DFT results

## cubic SrZrO3 (Pm-3m)
DFT-PBE results
ν_VRH: 0.256
longitudinal sound speed in the polycrystalline material: 7.260 km s⁻¹
transverse acoustic velocity vT in polycrystalline form: 4.156 km s⁻¹
Debye temperature from elastic wave velocities: 563.4 K
lab value: SrZrO3 (Pnma): Poisson's ratio 0.25

## Ag2Se (Pn-3m)
DFT-PBE results
ν_VRH: 0.489
longitudinal sound speed in the polycrystalline material: 2.637 km s⁻¹
transverse acoustic velocity vT in polycrystalline form: 0.387 km s⁻¹
Debye temperature from elastic wave velocities: 41.61 K
lab value: Ag2Se (P212121): Debye temperature 141 K (298 K)

## cubic Laves phase LuAl2 (Fd-3m), constrained to the ScAl2 lattice
DFT (r2SCAN) results
ν_VRH: 0.204
longitudinal sound speed in the polycrystalline material: 5.664 km s⁻¹
transverse acoustic velocity vT in polycrystalline form: 3.453 km s⁻¹
Debye temperature from elastic wave velocities: 433.3 K
lab value: unstrained LuAl2 (MgCu2 type, Fd-3m): Debye temperature 384 K (calorimetric, specific heat)

## cubic CaSiO3 perovskite (Pm-3m)
DFT-PBE results
ν_VRH: 0.218
longitudinal sound speed in the polycrystalline material: 10.05 km s⁻¹
transverse acoustic velocity vT in polycrystalline form: 6.037 km s⁻¹
Debye temperature from elastic wave velocities: 942.0 K
lab value: CaSiO3 (wollastonite, P-1): longitudinal speed of sound 7.48 km/s, transverse speed of sound 4.26 km/s, Debye temperature 594 K (from elastic constants)

## C15 Au2Na
DFT-PBEsol results
ν_VRH: 0.340
longitudinal sound speed in the polycrystalline material: 3.332 km s⁻¹
transverse acoustic velocity vT in polycrystalline form: 1.643 km s⁻¹
Debye temperature from elastic wave velocities: 203.1 K

## ordered Si0.125Ge0.875 (P-43m)
r²SCAN+rVV10 results
ν_VRH: 0.208
empirical Vickers hardness estimate: 8.672 GPa
longitudinal sound speed in the polycrystalline material: 5.594 km s⁻¹
transverse acoustic velocity vT in polycrystalline form: 3.396 km s⁻¹
Debye temperature from elastic wave velocities: 396.5 K

## LiBF4 (P-43m)
DFT-PBE results
ν_VRH: 0.312
longitudinal sound speed in the polycrystalline material: 4.911 km s⁻¹
transverse acoustic velocity vT in polycrystalline form: 2.566 km s⁻¹
Debye temperature from elastic wave velocities: 391.9 K

## Nb4CN3 (Pm-3m)
DFT (r2SCAN) results
ν_VRH: 0.287
longitudinal sound speed in the polycrystalline material: 8.116 km s⁻¹
transverse acoustic velocity vT in polycrystalline form: 4.439 km s⁻¹
Debye temperature from elastic wave velocities: 665.7 K

## A15 V3Si
DFT (r2SCAN) results
ν_VRH: 0.404
longitudinal sound speed in the polycrystalline material: 6.691 km s⁻¹
transverse acoustic velocity vT in polycrystalline form: 2.686 km s⁻¹
Debye temperature from elastic wave velocities: 387.4 K
lab value: Poisson's ratio 0.298, longitudinal speed of sound 7.12 km/s (by ultrasound), transverse speed of sound 3.819 km/s (ultrasonic), Debye temperature 500 K (A15, calorimetric, approximate, from lattice term of Cv, heat capacity)

## Rb2TaCl6 (Fm-3m)
DFT-PBE results
ν_VRH: 0.284
longitudinal sound speed in the polycrystalline material: 2.217 km s⁻¹
transverse acoustic velocity vT in polycrystalline form: 1.218 km s⁻¹
Debye temperature from elastic wave velocities: 129.4 K

## Ba2OsAlO6 (Fm-3m)
DFT (r2SCAN) results
remark: not the ground state
ν_VRH: 0.264
longitudinal sound speed in the polycrystalline material: 6.325 km s⁻¹
transverse acoustic velocity vT in polycrystalline form: 3.581 km s⁻¹
Debye temperature from elastic wave velocities: 512.4 K

## Rb4SnS4 (P-43m), constrained to the Cs4SnS4 lattice
DFT-PBEsol results
ν_VRH: 0.323
longitudinal sound speed in the polycrystalline material: 1.753 km s⁻¹
transverse acoustic velocity vT in polycrystalline form: 0.896 km s⁻¹
Debye temperature from elastic wave velocities: 89.79 K

## YF3 (Pm-3m)
DFT-PBE results
ν_VRH: 0.323

## Sr2TiSnO6 (Fm-3m)
DFT-PBE results
ν_VRH: 0.252
longitudinal sound speed in the polycrystalline material: 7.074 km s⁻¹
transverse acoustic velocity vT in polycrystalline form: 4.074 km s⁻¹
Debye temperature from elastic wave velocities: 571.9 K

## rock-salt ZnO (Fm-3m)
optB88-vdW results
ν_VRH: 0.333
longitudinal sound speed in the polycrystalline material: 6.195 km s⁻¹
transverse acoustic velocity vT in polycrystalline form: 3.101 km s⁻¹
Debye temperature from elastic wave velocities: 477.8 K
lab value: ZnO (P63mc): transverse speed of sound 2945 m/s (single crystal, thickness shear mode); ZnO (wurtzite, P63mc): Poisson's ratio 0.353 (Voigt average from measured single-crystal stiffnesses), Debye temperature 419.1 K (298 K, from elastic constants, Hill average of single-crystal elastic constants, ultrasonic pulse); ZnO (zincite, P63mc): longitudinal speed of sound 6.4 km/s

## Ir
DFT-PBE results
remark: doubtful
ν_VRH: 0.235
longitudinal sound speed in the polycrystalline material: 5.425 km s⁻¹
lab value: Poisson's ratio 0.26 (fcc, 293 K), longitudinal speed of sound 5380 m/s (fcc, 293 K)

## AgMo3 (R-3m)
EAM (force field) results
ν_VRH: 0.312
longitudinal sound speed in the polycrystalline material: 5.732 km s⁻¹
transverse acoustic velocity vT in polycrystalline form: 2.994 km s⁻¹
Debye temperature from elastic wave velocities: 392.9 K

## RbAu (Pm-3m), on the lattice of CsAu
DFT-PBE results
ν_VRH: 0.167
longitudinal sound speed in the polycrystalline material: 1.562 km s⁻¹
transverse acoustic velocity vT in polycrystalline form: 0.988 km s⁻¹
Debye temperature from elastic wave velocities: 94.10 K

## ZnAl2O4 (Fd-3m), constrained to the ZnGa2O4 lattice
DFT-PBEsol results
ν_VRH: 0.218
longitudinal sound speed in the polycrystalline material: 7.852 km s⁻¹
transverse acoustic velocity vT in polycrystalline form: 4.714 km s⁻¹
Debye temperature from elastic wave velocities: 712.2 K

## α-Sn (Fd-3m)
DFT (LDA) results
ν_VRH: 0.283
empirical Vickers hardness estimate: 3.476 GPa
longitudinal sound speed in the polycrystalline material: 3.620 km s⁻¹
transverse acoustic velocity vT in polycrystalline form: 1.990 km s⁻¹
Debye temperature from elastic wave velocities: 204.0 K
lab value: Debye temperature 210 K (gray); Sn (I41/amd): Poisson's ratio 0.36, longitudinal speed of sound 3380 m/s (293 K), transverse speed of sound 1670 m/s, or 1.67 km/s (298 K, rolled); Sn (phase not stated): microindentation hardness 7.1 kgf/mm² (projected-area hardness from both Knoop diagonals, 0.98 N load, high-purity metal, Knoop indenter)

## FeRhAl2 (Fm-3m)
DFT-PBE results
ν_VRH: 0.255
longitudinal sound speed in the polycrystalline material: 6.994 km s⁻¹
transverse acoustic velocity vT in polycrystalline form: 4.011 km s⁻¹
Debye temperature from elastic wave velocities: 567.6 K

## GeSnO3 (Pm-3m), constrained to the GeTiO3 lattice
DFT-PBEsol results
ν_VRH: 0.341
longitudinal sound speed in the polycrystalline material: 7.770 km s⁻¹
transverse acoustic velocity vT in polycrystalline form: 3.820 km s⁻¹
Debye temperature from elastic wave velocities: 568.5 K

## Ba2ZrSnO6 (Fm-3m)
DFT-PBEsol results
ν_VRH: 0.251
longitudinal sound speed in the polycrystalline material: 6.509 km s⁻¹
transverse acoustic velocity vT in polycrystalline form: 3.752 km s⁻¹
Debye temperature from elastic wave velocities: 511.0 K

## half-Heusler ScPtSb (F-43m)
DFT (r2SCAN) results
ν_VRH: 0.291
longitudinal sound speed in the polycrystalline material: 4.636 km s⁻¹
transverse acoustic velocity vT in polycrystalline form: 2.518 km s⁻¹
Debye temperature from elastic wave velocities: 301.3 K

## CdZrO3 (Pm-3m)
DFT-PBEsol results
ν_VRH: 0.337
longitudinal sound speed in the polycrystalline material: 6.414 km s⁻¹
transverse acoustic velocity vT in polycrystalline form: 3.181 km s⁻¹
Debye temperature from elastic wave velocities: 444.4 K

## A15 Mo3Ge (Pm-3n)
DFT-PBE results
ν_VRH: 0.285
longitudinal sound speed in the polycrystalline material: 6.338 km s⁻¹
transverse acoustic velocity vT in polycrystalline form: 3.474 km s⁻¹
Debye temperature from elastic wave velocities: 465.2 K
lab value: Debye temperature 510 K (polycrystal, calorimetric, low-temperature specific heat)

## LiBaH3 (Pm-3m)
DFT-PBE results
ν_VRH: 0.108
longitudinal sound speed in the polycrystalline material: 4.961 km s⁻¹
transverse acoustic velocity vT in polycrystalline form: 3.289 km s⁻¹
Debye temperature from elastic wave velocities: 454.5 K

## TiC (Fm-3m), constrained to the TiN lattice
DFT (LDA) results
ν_VRH: 0.236
longitudinal sound speed in the polycrystalline material: 11.08 km s⁻¹
transverse acoustic velocity vT in polycrystalline form: 6.512 km s⁻¹
Debye temperature from elastic wave velocities: 1027 K
lab value: unstrained TiC (Fm-3m): longitudinal speed of sound 10.03 km/s (298 K), transverse speed of sound 6.1 km/s (ceramic, 96% dense, pulse-echo ultrasonic), Debye temperature 845 K (calorimetric, per gram-atom of alloy, low-temperature heat capacity); unstrained TiC (face centered cubic, Fm-3m): Poisson's ratio 0.19

## cubic BaTiO3
DFT-PBEsol results
ν_VRH: 0.233
longitudinal sound speed in the polycrystalline material: 7.353 km s⁻¹
transverse acoustic velocity vT in polycrystalline form: 4.341 km s⁻¹
Debye temperature from elastic wave velocities: 616.4 K
lab value: BaTiO3 (P4mm): longitudinal speed of sound 5.3 km/s (piezoelectric transducer material), transverse speed of sound 3.16 km/s (ceramic, poled, 90° cut to poling axis); BaTiO3 (tetragonal, P4mm): Poisson's ratio 0.332 (293 K, polycrystal average from single-crystal data)

## KHgCl3 (Pm-3m)
vdW-DF-cx results
ν_VRH: 0.364
longitudinal sound speed in the polycrystalline material: 3.895 km s⁻¹
transverse acoustic velocity vT in polycrystalline form: 1.802 km s⁻¹
Debye temperature from elastic wave velocities: 198.6 K

## ordered Sn0.625Ge0.375 (P-43m)
DFT-PBEsol results
ν_VRH: 0.265
empirical Vickers hardness estimate: 4.124 GPa
longitudinal sound speed in the polycrystalline material: 3.910 km s⁻¹
transverse acoustic velocity vT in polycrystalline form: 2.212 km s⁻¹
Debye temperature from elastic wave velocities: 235.2 K

## ordered Cs0.5Rb0.5Au (Fm-3m)
DFT-PBEsol results
ν_VRH: 0.311
longitudinal sound speed in the polycrystalline material: 1.896 km s⁻¹
transverse acoustic velocity vT in polycrystalline form: 0.993 km s⁻¹
Debye temperature from elastic wave velocities: 104.2 K